DFT results

GGA-PBE gives ZrTiSi2 (010) (space group Pmc2_1, #26) (10.3 Å thick) (remark: doubtful: it includes the strain energy of another functional's geometry) a surface energy σ of 2.26 J m-2.
r2SCAN+D3(BJ) predicts that a two-dimensional structure of Sn2GeSSe5 (space group Cm, #8) (number of layers: 2) has an average nearest-neighbor distance ⟨dNN⟩ of 2.587 Å, a height difference Δz between the highest and lowest atoms of 9.400 Å and an average layer spacing d_avg of 6.188 Å.
GGA-PBE predicts that NaCrSe2 (11-20) (space group R-3m, #166) (7.6 Å thick) has an electron affinity (EA) of 4.08 eV.
DFT-LDA gives O_N (next to 1 Ge) in MgGeN2 (space group R3m, #160) (on 1 of 32 sublattice sites) a computed E_gap (HOMO-LUMO) of 0.000 eV.
GGA-PBE predicts that WO3 (space group P4/nmm) has an E_form of -2.16 eV per atom. Experiment gives WO3 (yellow, P21/c) a formation enthalpy of -840 kJ/mol (298 K).
DFT-LDA gives h-ScN (space group P6_3/mmc, #194) a mean atomic volume of 12.9 Å³ per atom. Measurements on ScN (Fm-3m) find a volume of 10.94 Å³/atom (diffraction).
PBE+D3(BJ) gives TiSnS3Se (space group P3m1, #156) a length of lattice vector a of 3.554 Å and a cell parameter along the c axis of 11.64 Å.
DFT-LDA gives Ni2GeSi (001) (space group P2_1/m, #11) (11.5 Å thick) a vacuum work function of 4.70 eV.
r²SCAN gives Cd_Mg (q = 0) in MgAg2Cd (space group Fm-3m, #225) (32-atom simulation cell, with respect to the elemental phases) a defect formation enthalpy ΔHf of 0.42 eV.
DFT-LDA predicts that Co4Ni2PtCu5 (space group Pmm2, #25) (remark: doubtful: it includes the strain energy of another functional's geometry) has an E_form of 0.13 eV per atom.
r2SCAN+rVV10 gives LiCaSn (space group P-6m2) a density of states N(E) averaged over approximately EF ± 0.4 eV of 0.427 states/eV per atom.
RPBE gives MoRu3 (space group Fm-3m, #225) (remark: doubtful: the cell and its end members may not have kept one structure) a ΔE_mix vs. Im-3m Mo and Im-3m Ru of -47.04 meV atom⁻¹.
PET-OMat-S (machine-learned potential) gives Zr3Ag3Sn2 (space group P4mm, #99) a shear modulus (VRH average) of 31.99 GPa, a polycrystalline Young's modulus (Hill) of 85.76 GPa, an elastic tensor component C11 of 123.2 GPa, an elastic tensor component C12 of 67.99 GPa, an elastic tensor component C13 of 77.79 GPa and an elastic tensor component C33 of 113.0 GPa.
PET-OMat-S (machine-learned potential) predicts that Cr3MnGaAl (space group P4mm, #99) has an elastic tensor component C44 of 102.7 GPa, a Poisson's ratio from the Hill-averaged bulk and shear moduli of 0.235, a longitudinal wave velocity of the polycrystalline aggregate of 6.413 km s⁻¹, a transverse wave speed cT in a polycrystalline solid of 3.772 km s⁻¹ and a θD from the mean sound velocity of 538.4 K.
GGA-PBE predicts that the (0001) surface of InGaO3 (space group R-3) (4.8 Å film) has a surface energy σ of 1.09 J m-2.
r²SCAN predicts that V_O (q = 0) (3-fold site) in BiSbO4 (space group Cmmm, #65) (24-atom simulation cell, with respect to the elemental phases) has a defect formation enthalpy ΔHf of 2.01 eV.
PBEsol+D3(BJ) gives the (100) surface of SnSiO4 (space group P-421m) (4.5 Å film) (remark: doubtful: it includes the strain energy of another functional's geometry) a surface energy σ of 0.98 J m-2.
SCAN predicts that Te_P (9-fold site) in LiCo6P4 (space group P-6m2, #187) (with 12.5% tellurium) has a density of states N(E) averaged over approximately EF ± 0.4 eV of 0.559 states/eV per atom.
GGA-PBE gives HfO2 (100) (space group P4_2/nmc, #137) (5.4 Å thick) an electron affinity (EA) of 2.04 eV. In experiments on HfO2 (phase not stated), the electron affinity is 2.7 eV.
HSE06@PBE predicts that a two-dimensional structure of guanajuatite (Bi2Se3) (1 layer thick) has a computed smallest direct gap of 1.738 eV. Experimentally, Bi2Se3 (tetradymite-type layered, R-3m) has an optical gap of 0.58 eV (few layers, film, 4 layers, optical absorption).
GGA-PBE gives Zr2Ti3N5 (001) (space group C2/m, #12) (14.6 Å thick) (remark: doubtful: it includes the strain energy of another functional's geometry) a surface energy σ of 1.82 J m-2.
MACE-MPA-0 (machine-learned potential) predicts that Na2AlInSi4O12 (space group C2) has an E_form of -2.72 eV per atom.
GGA-PBE gives CuGaS2 (space group P3m1, #156) a density of states N(E) averaged over approximately EF ± 0.2 eV of 0.132 states/eV per atom and a Fermi velocity averaged over the Fermi surface of 2.291 10⁵ m/s.
r2SCAN+D3(BJ)-ATM predicts that S_O (site 2 of 4) in HfZr2TiO8 (space group P2, #3) (on 1 of 32 sublattice sites) has a computed maximum bandgap in the neighbourhood of the Fermi energy of 2.835 eV and a computed E_gap (HOMO-LUMO) of 2.835 eV.
MACE-MPA-0 (machine-learned potential) gives Cd3Ga2GeO8 (space group Cm, #8) an E_form of -1.52 eV per atom.
DFT-LDA gives MoPt2-type VNi2 (110) (10.3 Å thick) a surface energy σ of 3.03 J m-2.
GGA-PBE predicts that Zr3CN2 (space group I4/mmm, #139) has a length of lattice vector a of 3.265 Å and a cell parameter along the c axis of 13.92 Å.
GGA-PBEsol gives the (100) surface of CuSe2 (space group Pnnm) (12.5 Å film) a vacuum work function of 5.03 eV.
GGA-PBEsol gives Ga2NP (11-20) (space group R3m, #160) (5.3 Å thick) a surface energy σ of 0.80 J m-2.
HSE06@PBE predicts that a two-dimensional structure of InGaSeTe (space group R3m, #160) (number of layers: 2) has a computed bandgap energy of 0.87 eV.
PW91 predicts that a (110)-oriented slab of GaP (t ≈ 12 Å, outermost P atoms replaced with N) has a vacuum work function of 4.78 eV.
revPBE predicts that Ba2CaOsO6 (space group Fm-3m) has a density of states N(E) averaged over approximately EF ± 0.2 eV of 0.486 states/eV per atom, a spin polarization P close to the Fermi level of 80.51 % and a largest single-site spin moment (m_max) of 1.110 Bohr magnetons.